DFT results

With MACE-MPA-0 (machine-learned potential), we obtain for Y2Si3O9 in P63/mcm a bulk modulus B of 123 GPa. Calculations on V3Sb in Pm-3n (using the Ta3Sb cell parameters) with MS2 (remark: doubtful) yield a density of states N(E) averaged over approximately EF ± 0.2 eV of 0.584 states/eV per atom. With AM05, we obtain for PtNi4CuAl6 in Pm a density of states N(E) averaged over approximately EF ± 0.4 eV of 0.328 states/eV per atom. Calculations on a sheet of NbSeTe (biaxially strained in plane by -1%) with GGA-PBE yield a work function Φ of 4.78 eV. With GGA-PBEsol, we obtain for Li8VO6 in R-3 (+1.5% biaxial strain in the (0001) plane) an a-axis lattice constant of 5.392 Å, a lattice constant c of 14.65 Å, a D_calc of 2.734 g/cc, a nearest-neighbor distance averaged over all atoms of 1.926 Å, a min. Li–1NN distance of 1.891 Å and a longest Li bond length in the first coordination shell of 2.470 Å. With GW (G0W0@PBE), we obtain for K2SbNbO6 in P4/mmm a calculated band gap Eg of 1.88 eV. In the lab, unstrained CuAlCl4 (P-42c) shows an optical gap of 4.39 eV (powder, diffuse reflectance). Calculations on CuAlCl4 in P2/m (-1.2% uniaxial strain along [100]) with HSE06 hybrid DFT yield a calculated band gap Eg of 3.58 eV. With GGA-PBEsol, we obtain for Fe4Co3Pd in Im-3m (using the Fe4Co3Ni cell parameters) a C44 of 162.2 GPa and a maximum site-projected spin moment of 2.691 μB. With r2SCAN meta-GGA, we obtain for Ba3V2Si4O14 in C2 a magnetization M of 0.17 μB/atom. Calculations on Sr2SCl2 in Ibam with PET-MAD-S 1.6+D3(BJ) (machine-learned potential) yield a formation energy of -2.60 eV per atom. Calculations on BiSb5Te6 in P3m1 (+0.5% uniaxial deformation along [11-20]) with PET-OMAD-S+D3(BJ) (machine-learned potential) yield a cell volume per atom of 29.7 Å³/atom. Calculations on a sheet of HfTe2 with revPBE yield a work function Φ of 4.51 eV. With GGA-PBEsol, we obtain for NiTi2 in Fm-3m a D_calc of 5.355 g/cc, a nearest-neighbor distance averaged over all atoms of 2.496 Å, an a-axis lattice constant of 5.765 Å and an average distance from the Ti site to its 4 nearest neighbors of 2.496 Å. Calculations on rock-salt AgCl in Fm-3m (at 4 GPa) with GFN1-xTB (tight binding) (remark: doubtful) yield a hole conductivity effective mass (directional harmonic mean) of 0.868 m₀. Calculations on CdGa2PbO6 in P-3m1 with PBE+D3(BJ) yield a cell volume per atom of 12.7 Å³/atom. With GGA-PBE, we obtain for LiCaCu4 in Cmmm (+1.5% biaxial strain in the (100) plane) an a-axis lattice constant of 4.981 Å, a unit cell dimension b of 9.390 Å, a lattice constant c of 4.237 Å, a D_calc of 5.048 g/cc, a nearest-neighbor distance averaged over all atoms of 2.601 Å and a min. Cu–1NN distance of 2.491 Å. Calculations on LaScAl2O6 in Imm2 (+1% uniaxial deformation along [001]) with r2SCAN meta-GGA yield a cell volume per atom of 10.3 Å³/atom. In experiments on WSi2 (hexagonal, P6222), the band gap is 0.4 eV (film, resistivity vs temperature). Calculations on hexagonal WSi2 in P6222 (+2.25% biaxial strain in the (10-10) plane, other dimensions held) with PW91 (remark: doubtful: the gap is so narrow that the bands may be crossed or inverted) yield a calculated band gap Eg of 0.03 eV. With r2SCAN+D3(BJ), we obtain for Hf2TiS6 in C2/m ((001)-plane biaxial strain: +1%) a calculated smallest valence-to-conduction band gap at the same k-point of 0.798 eV. Calculations on ScB2As3 in P-3m1 (using the AlB2As3 cell parameters) with DFT-LDA yield a density of states N(E) averaged over approximately EF ± 0.4 eV of 0.537 states/eV per atom. Calculations on ferroelectric LiNbO3 in R3c with vdW-DF-cx (remark: doubtful: it includes the strain energy of another functional's geometry) yield a structural energy difference relative to the C2/m form of -60.85 meV atom⁻¹. With GGA-PBE, we obtain for TiNbAlC in P-6m2 (+2% uniaxial strain along [0001]) a density of states N(E) averaged over approximately EF ± 0.2 eV of 0.340 states/eV per atom. With PBE+D3(BJ), we obtain for Ge3S2Se4 in P3m1 a formation energy of -0.20 eV per atom. With PET-OMat-S (machine-learned potential), we obtain for Ir3Ni2Si10 in I4/mmm a cell volume per atom of 14.7 Å³/atom. Calculations on Pb2HfNbO6 in Fm-3m with GGA-PBEsol yield a density of states N(E) averaged over approximately EF ± 0.4 eV of 0.379 states/eV per atom. Measurements on unstrained PbTiO3 (P4mm) find a volume of 12.62 Å³/atom (298 K, diffraction). Calculations on tetragonal PbTiO3 in P4mm (-1.6% biaxial strain in the (001) plane) with GGA-PBEsol yield a cell volume per atom of 12.9 Å³/atom. Calculations on TiSiC2 in Cm ((001)-plane biaxial strain: +1.2%) with r2SCAN meta-GGA yield a calculated smallest valence-to-conduction band gap at the same k-point of 1.198 eV. Calculations on ordered Cd0.5Hg0.5Se in R3m with GGA-PBE yield a cell volume per atom of 30.2 Å³/atom. Calculations on TaW in Cmmm (-2.25% uniaxial strain along [001]) with GGA-PBE yield an a-axis lattice constant of 3.268 Å, a unit cell dimension b of 4.654 Å, a lattice constant c of 4.453 Å, a D_calc of 17.89 g/cc, a nearest-neighbor distance averaged over all atoms of 2.762 Å and a min. Ta–1NN distance of 2.762 Å. With rigid-ion Morse (force field), we obtain for BaSrZr2O6 in Amm2 (remark: doubtful) an arithmetic mean of the Voigt and Reuss shear moduli of 101.7 GPa, a VRH Young's modulus of 256.8 GPa, an isotropic Poisson ratio (VRH) of 0.263, a polycrystalline P-wave velocity of 7.427 km s⁻¹, a transverse sound velocity vt of the polycrystalline aggregate of 4.210 km s⁻¹ and a Debye temperature from elastic constants of 570.6 K. Calculations on Pd2NiCd in Pmm2 (NSP calculation) with TPSS (remark: doubtful: it includes the strain energy of another functional's geometry) yield a total energy relative to the FM-initialised calculation of 6.87 meV per Ni atom. When Sb2Te3 (rhombohedral, R-3m) at ambient pressure is measured, the highest zone-centre phonon is 165 cm⁻¹ (Raman spectroscopy). With PBE+D3, we obtain for Sb2Te3 in R-3m (at 4 GPa) (remark: without LO-TO splitting) a highest phonon wavenumber at q = 0 (without LO–TO splitting) of 170 cm^-1.